CoCu (Fd-3m)
functional: WC
remark: doubtful: it includes the strain energy of another functional's geometry
energy difference ΔE with respect to the R-3m ordered configuration: -4.773 meV/atom

nitratine (sodium nitrate) (#167)
functional: DFT (PBEsol)
volume per atom: 12.4 A^3/atom
measured: volume 12.48 Å³/atom (293 K, diffraction)

monoclinic ordered Sc0.8In0.2N (#12), (001)-plane biaxial strain: +1.6%, cell clamped out of plane
functional: PET-MAD-S 1.6 (machine-learned potential)
elastic strain energy: 8.245 meV/atom
avg. in-plane stress (+ = tension): 6.851 GPa

tetragonal Ge2Si (#119)
functional: PET-MAD-S 1.6 (machine-learned potential)
volume per atom: 21.9 A^3/atom

stishovite (silica) (#136)
functional: GW (G0W0@PBE)
calculated E_g^dir: 7.770 eV
measured: optical gap 8.75 eV (single crystal, 290 K, optical absorption threshold)

V3B4 (Immm), +0.8% biaxial strain in the (001) plane
functional: MACE-MPA-0 (machine-learned potential)
elastic strain energy: 2.542 meV/atom
avg. in-plane stress (+ = tension): 5.795 GPa

wurtzite cadmium telluride (#186), biaxially strained by +1.6% in the (0001) plane
functional: DFT (PBEsol)
remark: without LO-TO splitting
highest optical phonon frequency at Γ: 144 cm⁻¹
measured: unstrained CdTe (F-43m): highest zone-centre phonon 141 cm⁻¹ (Raman scattering)

hexagonal Fe2W (#194)
functional: DFT (PBEsol)
remark: doubtful
volume per atom: 11.9 A^3/atom